Lattice constant c, by material and method

### dolomite-type BaB2TiO6 (R-3)
| source | value | notes |
|---|---|---|
| PBE | 16.83 Å | calculated |
| PBEsol | 16.33 Å | calculated |
| r2SCAN | 16.4 Å | calculated |
| experiment | 16.384 Å | diffraction |
| experiment | 16.397 Å | single crystal, single-crystal X-ray diffraction |

### MoNi4 (I4/m)
| source | value | notes |
|---|---|---|
| PBEsol | 3.511 Å | calculated |
| r2SCAN | 3.521 Å | calculated |
| PBE | 3.558 Å | calculated |
| experiment | 3.56 Å | D1a |
| experiment | 3.592 Å | β, tetragonal |
| experiment | 3.564 Å | tetragonal, X-ray diffraction |
| experiment | 3.57 Å | D1a |

### DyFe2Ge2 (I4/mmm)
| source | value | notes |
|---|---|---|
| PBE | 10.14 Å | calculated |
| experiment | 10.449 Å | diffraction |
| experiment | 10.446 Å | CeAl2Ga2 type |

### Th2N2Se (P-3m1)
| source | value | notes |
|---|---|---|
| HSE06 | 7.165 Å | calculated |
| PBEsol | 7.104 Å | calculated |
| r2SCAN | 7.194 Å | calculated |
| experiment | 7.156 Å | Ce2O2S type, X-ray diffraction |

### hexagonal WO3 (P6/mmm)
| source | value | notes |
|---|---|---|
| PBEsol | 3.808 Å | calculated |
| LDA | 3.791 Å | calculated |
| HSE06 | 3.79 Å | calculated |
| PBE | 3.827 Å | calculated |
| r2SCAN | 3.797 Å | calculated |
| experiment | 3.899 Å | powder, diffraction |

### Ba3LaRu2O9 (P63/mmc)
| source | value | notes |
|---|---|---|
| PBE | 15.1 Å | calculated |
| r2SCAN | 14.94 Å | calculated |
| experiment | 14.998 Å | 6-layer polytype, powder, 11 K, time-of-flight neutron Rietveld |
| experiment | 15.009 Å | 6-layer polytype, powder, 1.5 K, neutron Rietveld |
| experiment | 15.006 Å | 6H perovskite |

### UPtIn (P-62m)
| source | value | notes |
|---|---|---|
| PBEsol | 4.128 Å | calculated |
| experiment | 4.055 Å | Fe2P type |
| experiment | 4.058 Å | Fe2P type |

### LiSrAlF6 (LiSAF)
| source | value | notes |
|---|---|---|
| HSE06 | 10.29 Å | calculated |
| PBE | 10.35 Å | calculated |
| r2SCAN | 10.29 Å | calculated |
| PBE0 | 10.29 Å | calculated |
| optB86b-vdW | 10.26 Å | calculated |
| experiment | 10.21 Å | LiCaAlF6 type |
| experiment | 10.19 Å | single crystal |

### CaO2 (I4/mmm)
| source | value | notes |
|---|---|---|
| HSE06 | 6.848 Å | calculated |
| r2SCAN | 6.718 Å | calculated |
| PBEsol | 6.744 Å | calculated |
| experiment | 5.91 Å | C11 |

### Pr2BiO2 (I4/mmm)
| source | value | notes |
|---|---|---|
| PBEsol | 13.23 Å | calculated |
| experiment | 13.7 Å | powder |

### rhombohedral TiF3
| source | value | notes |
|---|---|---|
| HSE06 | 13.67 Å | calculated |
| PBE0 | 13.66 Å | calculated |
| revPBE+D3 | 13.73 Å | calculated |
| rVV10 | 13.68 Å | calculated |
| optB86b-vdW | 13.62 Å | calculated |
| experiment | 13.634 Å | VF3 type |
| experiment | 13.61 Å | VF3 type |
| experiment | 13.642 Å | diffraction |

### LaOCl (P4/nmm)
| source | value | notes |
|---|---|---|
| LDA | 6.763 Å | calculated |
| PBEsol | 6.839 Å | calculated |
| experiment | 6.883 Å | 298 K |